r²SCAN+D3(BJ) gives a sheet of InGaSe2 (P-3m1) (3 layers) a cleaving energy of 0.26 J m-2.
PET-OMat-S (machine-learned potential) predicts that the Si_Ge⁰ defect in zincblende GeSi (Ge-rich environment, 54 atoms per supercell) has an E_f of -0.08 eV.
PBEsol gives the (010) surface of In3PSb2 (Imm2) (20.1 Å film) an IP of 4.56 eV.
PBEsol gives the Va_H⁰ defect in AgH (silver monohydride) (P3m1) (cell size N_atoms = 36) an average nearest-neighbor outward relaxation at the defect site of -0.128 angstrom and a maximum change in position of a host atom of 0.135 angstrom.
RPBE gives WPN (P3m1) a cell volume per atom of 12.6 Å³/atom.
r²SCAN+rVV10 gives Fe substituting for W in WTaTe4 (P-6m2) (1 in 4) an average DOS within approximately ±0.4 eV of the Fermi level of 0.455 states/eV per atom, a spin polarisation in the vicinity of the Fermi level of 20.27 %, a net magnetic moment of the simulation cell (spin only) of 1.803 Bohr magnetons and a maximum local spin moment of 2.694 Bohr magnetons.
PBEsol+D3(BJ) predicts that a nanosheet of MgNSe3 (R-3) (2L) has an electron work function of 5.35 eV.
Experimentally, undoped Ga2PAs (alloy, F-43m) has a band gap of 2.0 eV (300 K). PBE gives a neutral Ga vacancy (next to 3 As and 1 P) in CuPt-ordered Ga2PAs (R3m) (28-atom cell) (remark: doubtful: the moment doesn't fit the electron count, so bands are partly filled on this k-mesh) a calculated maximum bandgap in the neighbourhood of the Fermi energy of 0.540 eV and a calculated HOMO-LUMO gap of 0.000 eV.
PBEsol gives Mg2Na4S3Se (Fmm2) a G_H of 12.48 GPa, a VRH Young's modulus of 32.39 GPa, an ω_max(Γ) of the simulation cell of 327.1 cm⁻¹, an alloy formation enthalpy from the P-4m2 parent compounds Na2MgSe2 and Na2MgS2 of 1.442 meV per atom, a Poisson's ratio (Voigt–Reuss–Hill average) of 0.297 and an isotropic aggregate V_P of 4.569 km/s.
PET-MAD-S 1.6 (machine-learned potential) predicts that the Nb_Ta⁰ defect in N5Nb4Ta (P-6m2) (40-atom host supercell, chemical potentials taken from the elemental phases) has an E_f of -0.05 eV.
PBEsol gives the Br_Se defect in a sheet of Sb2SeTe2 (doped with 25% bromine, biaxially strained in-plane by +0.75%) a geometric thickness (center to center of the outermost atoms) of 7.389 angstrom, a mean dopant–neighbour distance over the 3 closest atoms of 3.020 angstrom and a relative change in area per atom of 0.000 %.
In experiments on Te (P3121), the volume is 33.99 Å³/atom (diffraction). PBEsol predicts that Te (P4/mmm) has a cell volume per atom of 31.3 Å³/atom.
PBEsol gives BCo2Ni2Y (C222) (remark: doubtful) a magnetization M of 0.11 μB/atom.
r2SCAN gives a C40 moly disilicide(0001) slab (slab thickness = 13.1 Å) (remark: doubtful: it includes the strain energy of another functional's geometry) a γ_surf of 2.13 J m-2.
PBE+D3 gives the (10-11) surface of CaMg2Sb2 (P-3m1) (14.2 Å film) a calculated band gap E_g of 0.92 eV.
r²SCAN+rVV10 gives LiPF6 (lithium hexafluorophosphate) (R-3) ((0001) biaxial strain ε_∥ = +3%, ordered-cell indexing) a calculated maximum bandgap in the neighbourhood of the Fermi energy of 8.295 eV and a calculated HOMO-LUMO gap of 8.295 eV.
PBE gives GaB5As6 (Cm) a unit-cell parameter a of 13.12 angstrom, a cell length b of 3.480 angstrom and a length of lattice vector c of 8.380 angstrom.
WC gives a rocksalt rubidium fluoride(001) slab (Fm-3m) (slab thickness = 8.4 Å) an E_vac − E_CBM of 0.81 eV.
r2SCAN predicts that HfMo4Zr (F-43m) has an average DOS within approximately ±0.4 eV of the Fermi level of 0.546 states/eV per atom.
r²SCAN+rVV10 gives the P_Se defect (site 1 of 3) in Cd4Se5Zn (I-4m2) (10% P doping) (remark: doubtful) a net magnetic moment of the simulation cell (spin only) of 0.338 Bohr magnetons and a maximum local spin moment of 0.093 Bohr magnetons.
PET-OMAD-S (machine-learned potential) gives an AlGaP2(11-20) slab (P3m1) (slab thickness = 5.8 Å) a γ_surf of 0.91 J m-2.
MACE-MPA-0 (machine-learned potential) predicts that Al2O7SiSn (Cm) has a cell volume per atom of 11.5 Å³/atom.
PBE gives the Va_Al⁰ defect (5-fold site) in alpha-dialuminum trisulfide (Al-rich environment, 30 atoms per supercell) an E_f of 5.30 eV.
PBE gives a N2OTi2(010) slab (Cmc2_1) (slab thickness = 12.1 Å) an average nearest-neighbor distance of 1.833 angstrom, a vertical distance between the film's topmost and bottommost nuclei of 11.83 angstrom and a minimum nearest-neighbour distance of 1.761 angstrom.
HSE06@PBE gives an Al2PSb(11-20) slab (P3m1) (slab thickness = 18.4 Å) an E_vac − E_CBM of 3.63 eV.
PBE predicts that the Se_Ru⁰ defect in RuSeTe (Pmn2_1) (24-atom host supercell, chemical potentials taken from the elemental phases) has an E_f of 3.07 eV.
PBEsol predicts that a Si4TiV(010) slab (Amm2) (slab thickness = 7.0 Å) has an electron work function of 4.59 eV.
MACE-MPA-0 (machine-learned potential) predicts that BaCaHf2O6 (I-42m) has a formation energy per atom of -3.50 eV/atom.
Measurements on bulk Sb2S3 (Pnma) find a band gap of 1.7 eV (0 K). HSE06@PBE predicts that a nanosheet of Sb2S3 (diantimony trisulfide) (Pnma) (2L) has a calculated band gap E_g of 1.78 eV.
MACE-MPA-0 (machine-learned potential) gives NiAgCu2 (P21/m) a bulk modulus B_0 of 127 GPa.
SevenNet-l3i5 (machine-learned potential) gives an AsBaNi2P(100) slab (I4mm) (slab thickness = 4.0 Å) a γ_surf of 0.65 J m-2.
r²SCAN+rVV10 predicts that the Sn_Tl defect in Li3Te3Tl (Pm-3m) (substitution level 1/8) (remark: doubtful) has an average DOS within approximately ±0.4 eV of the Fermi level of 0.322 states/eV per atom.